Calculated properties

monoclinic Li₃NiCoMnO₆ (C2, No. 5) by r²SCAN+U => largest local moment 2.66 μ_B, magnetization 0.00 T, lowest energy among non-FM spin configurations, referenced to FM -7 meV per magnetic atom
tetragonal W₃MoAl₄ intermetallic (P4mm, No. 99) by PBE => V/N 15.6 Å^3/atom
orthorhombic Y₃Si₂O₈Cl (Pnma, No. 62) by r2SCAN => theoretical electronic band gap 5.20 eV
hexagonal GeTa₃Se₆ (P6₃/mcm, No. 193) by r2SCAN => magnetic moment 0.00 Bohr magnetons per atom
Li2TcCl6 (C2) by r2SCAN => largest local moment 2.06 μ_B, magnetization 0.00 T, lowest energy among non-FM spin configurations, referenced to FM -5.4 meV per magnetic atom
cubic HfZrZn₆ intermetallic (Fm3̄m, No. 225) by r2SCAN => density ρ 8.49 g/cc, formation energy ΔE_cp relative to the most competing phases 37 meV per atom, E_coh per atom 2.86 eV/atom, Fermi-level density of states 0.59 per eV per atom
orthorhombic lithium cyanide (Pnma, No. 62) by PBE => ΔE_f -0.26 eV/atom; vs observed: formation enthalpy -121 kJ/mol
rhombohedral silver oxide (R3̄m, No. 166) by PBE => density ρ 8.71 g/cc, formation energy ΔE_cp relative to the most competing phases 169 meV per atom, E_coh per atom 2.65 eV/atom, Fermi-level density of states 0.48 per eV per atom; vs observed: Ag2O (Pn-3m): cohesive energy 2.92 eV per atom (heats of formation); Ag2O (cubic, Pn-3m): density 7.2 g/cm³ (298 K)
Na2MnAs (P4/nmm) by r2SCAN => magnetic moment 0.00 Bohr magnetons per atom
cubic Cs₂AgAuBr₆ (cesium silver gold bromide) (Fm3̄m, No. 225) by r²SCAN+rVV10 => magnetic moment 0.00 Bohr magnetons per atom
tetragonal Li₃Hg₂Re₃O₁₂ (lithium mercury rhenium oxide) (I4̄m2, No. 119) by r2SCAN => ΔE_f -1.76 eV/atom
hexagonal Li₆PN (P6̄m2, No. 187) by a learned potential, on a structure that the potential relaxed and DFT didn't => MLIP-relaxed volume (no DFT relaxation) 11.57 Å^3/atom, E_f (MLIP energy and geometry, not DFT-relaxed) -0.525 eV/atom, machine-learned force field energy above the hull of competing phases (MLFF-optimised geometry, not optimised by DFT) 104 meV per atom
tetragonal K₂ZnSiO₄ (I4̄, No. 82) by r²SCAN+U => V/N 14.4 Å^3/atom
monoclinic TlLa₂NbO₆ (thallium lanthanum niobium oxide) (C2/m, No. 12) by HSE06 => ΔE_f -2.92 eV/atom
trigonal CsP₂N₃F₂ (P31m, No. 157) by r²SCAN+rVV10 => density ρ 3.74 g/cc, formation energy ΔE_cp relative to the most competing phases -26 meV per atom, E_coh per atom 4.58 eV/atom
Th3Pt3Bi4 (I4mm) by r2SCAN => ΔE_f -0.68 eV/atom
rhombohedral Na₂Au₃In intermetallic (R3̄m, No. 166) by PBE => ΔE_f -0.34 eV/atom
trigonal CeMgAl₄C₄ (cerium magnesium aluminum carbide) (P3̄m1, No. 164) by r2SCAN => magnetic moment 0.01 Bohr magnetons per atom
DyRhSi (Pnma) by PBE => V/N 18.1 Å^3/atom
CuSn2P2 (R-3m) by PBE => ΔE_f 0.07 eV/atom
LiSnN (R3m) by HSE06 => theoretical electronic band gap 1.56 eV
hexagonal LaAgPb intermetallic (P6₃mc, No. 186) by r2SCAN => magnetic moment 0.00 Bohr magnetons per atom
double perovskite barium manganese tungstate by PBE => ΔE_f -2.45 eV/atom
tetragonal CsSr₂BrCl₄ (I4/mcm, No. 140) by r²SCAN+rVV10 => density ρ 3.56 g/cc, formation energy ΔE_cp relative to the most competing phases 44 meV per atom, E_coh per atom 4.10 eV/atom
AgF2 (Cmce) by r2SCAN => largest local moment 0.48 μ_B, magnetization 0.00 T, lowest energy among non-FM spin configurations, referenced to FM -67.4 meV per magnetic atom; vs observed: AgF2 (Pbca): ordered moment 0.7 μB (powder, for Ag, neutron diffraction)
rhombohedral La₃Ir₇B₂ (lanthanum iridium boride) (R3̄m, No. 166) by r2SCAN => magnetic moment 0.00 Bohr magnetons per atom
V3Tc2F15 (Cc) by r²SCAN+U => density ρ 4.00 g/cc
CsYRh2Te6 (P-31m) by r²SCAN+rVV10 => V/N 35.0 Å^3/atom
trigonal CuAuSn₂ intermetallic (P3̄m1, No. 164) by r2SCAN => ΔE_f -0.08 eV/atom
rhombohedral Sc₅SnS₄ (scandium tin sulfide) (R3̄m, No. 166) by PBE => shear modulus 41 GPa, tensile modulus 107 GPa
trigonal YCuZnP₂ (yttrium copper zinc phosphide) (P3m1, No. 156) by r2SCAN => theoretical smallest direct gap 0.94 eV
orthorhombic Ga₅P₃Se₃ (I2₁2₁2₁, No. 24) by HSE06 => ΔE_f -0.60 eV/atom